First-principles data

At the PBE level, ReBaO3 in P63mc, No. 186 ((0001) biaxial strain, ε∥ = +2%, ε⊥ = 0) shows a near-Fermi-level density of states (DOS, window half-width ≈ 0.2 eV) of 0.488 states/eV per atom.
According to WC, SrLaCuO4 in Cmmm (remark: doubtful: it includes the strain energy of another functional's geometry) has a formation energy per atom of -2.32 eV per atom.
According to optB88-vdW, Heusler InNi2Mg (biaxial ε∥ = +0.75%, (001) plane) has a computed band-gap energy of 0.00 eV.
At the PBEsol level, yuanjiangite (SnAu) (+2% strain applied along the [1-100] axis) shows a mean atomic volume of 23.3 Å3/atom. As measured, unstrained SnAu (P63/mmc) has a volume of 22.35 Å³/atom (diffraction).
According to PET-OMat-S (machine-learned potential), NbTaP2 in Imm2, No. 44 has an energy relative to the ordered C2 structure of 0.517 meV per atom.
According to PET-OMat-S (machine-learned potential), PdCoFe2 in Cmmm, No. 65 has a wavenumber of the lowest-lying optical phonon at the Brillouin zone centre (negative if imaginary) of 89.63 cm^-1.
According to WC, FePd3 in C2/m, No. 12 (with the lattice vectors of Ni3Fe) has a near-Fermi-level density of states (DOS, window half-width ≈ 0.2 eV) of 1.038 states/eV per atom, a mean magnitude of the group velocity on the Fermi surface of 3.557 10⁵ m/s, a near-EF spin polarization of -0.52 % and a max. atomic spin moment ms of 2.435 Bohr magnetons. Experiment gives unstrained FePd3 (Cu3Au type, Pm-3m) an ordered moment of 2.7 μB (for Fe).
According to PBE, a sheet of PbI2 has an electron affinity of 3.95 eV.
According to PET-MAD-S 1.6 (machine-learned potential), Al4PAs3 in Cm, No. 8 has a formation energy per atom of -0.64 eV per atom.
According to PBEsol, RuCo in Pm-3m, No. 221 has a computed band-gap energy of 0.00 eV.
At the PBEsol level, ScGa3O6 in Cm, No. 8 shows a minimum first-shell coordination distance d_min of Ga of 1.835 Å and a maximum first-shell Ga–neighbour separation r_max of 2.101 Å.
At the PBEsol level, Nb2TaK3O9 in Cm, No. 8 shows a formation energy per atom of -2.68 eV per atom.
According to LDA, Ta3NbC4 in R-3m (-1.5% biaxial strain in the (0001) plane) has a (0001) out-of-plane strain of 1.177 %.
At the HSE06@PBE level, SnPbO2 in R3m, No. 160 ((0001) biaxial strain, ε∥ = +3%, ε⊥ = 0) shows a computed band-gap energy of 1.46 eV.
According to MACE-MPA-0 (machine-learned potential), L10 NiCu in P4/mmm has a formation energy per atom of 0.05 eV per atom.
At the PBE level, Zr4Ti2NbMoSi8 in Cm (-1.6% uniaxial strain along [010]) shows a maximum first-shell Mo–neighbour separation r_max of 2.809 Å and an average strain perpendicular to the loading direction of 0.515 %.
At the PET-OMat-S (machine-learned potential) level, NiCoFe2 in Pmmm, No. 47 (biaxial ε∥ = -1%, (001) plane) shows a mean atomic volume of 10.2 Å3/atom.
At the PET-MAD-S 1.6 (machine-learned potential) level, a free-standing 2D crystal of GeS (both in-plane lattice constants changed by +2.4%) shows an E_strained − E_unstrained of 6.356 meV per atom and a mean normal membrane stress (tension positive) of 0.959 N/m.
At the PBE0@PBE level, CdMgGeSiO6 in R3, No. 146 shows a computed band-gap energy of 5.62 eV.
According to LDA, Ca6PAs3 in R-3m, No. 166 has a computed minimum direct band gap of 0.848 eV.
At the PBE+U level, fresnoite-type Tl2V3O8 shows a formation energy per atom of -2.14 eV per atom.
According to PBE, NbLa3O7 in Cmcm, No. 63 has a maximum first-shell La–neighbour separation r_max of 2.762 Å.
At the PBEsol level, NbZrC2 in Pmmn, No. 59 shows a mean atomic volume of 11.8 Å3/atom.
At the PBE+D3(BJ) level, MoNb3S4Se4 in P3m1 shows a max. atomic spin moment ms of 0.140 Bohr magnetons.
At the PBE level, Sn2SSe in P4/mmm, No. 123 shows a formation energy per atom of -0.42 eV per atom.
At the HSE03 level, ScN in P63mc, No. 186 (with the lattice vectors of InN) shows a computed minimum direct band gap of 3.921 eV. Measurements on unstrained ScN (rock-salt, Fm-3m) find a smallest direct gap of 2.1 eV.
At the LDA level, Bi3Te2Se in P3m1, No. 156 (biaxial ε∥ = -1%, (0001) plane) shows a mean atomic volume of 31.1 Å3/atom.
At the MACE-MPA-0 (machine-learned potential) level, CdZnS2 in P-6m2 shows a mean atomic volume of 22.7 Å3/atom.
According to PET-OMAD-S (machine-learned potential), AlGa3P3Sb in Pmm2, No. 25 (remark: without LO-TO splitting) has a top zone-centre optical mode of 411 cm^-1.
According to PBE0@PBE, IrRuNa4O6 in C2, No. 5 (4 GPa) has a max. atomic spin moment ms of 1.510 Bohr magnetons.
According to MACE-MPA-0 (machine-learned potential), NbTaAg2O6 in R3, No. 146 has an elastic tensor component C44 of 2.29 GPa and a Poisson's ratio νH in the Hill approximation of 0.425.
According to PBE, PdRu5Ge2Si in Amm2, No. 38 has a mean atomic volume of 14.6 Å3/atom.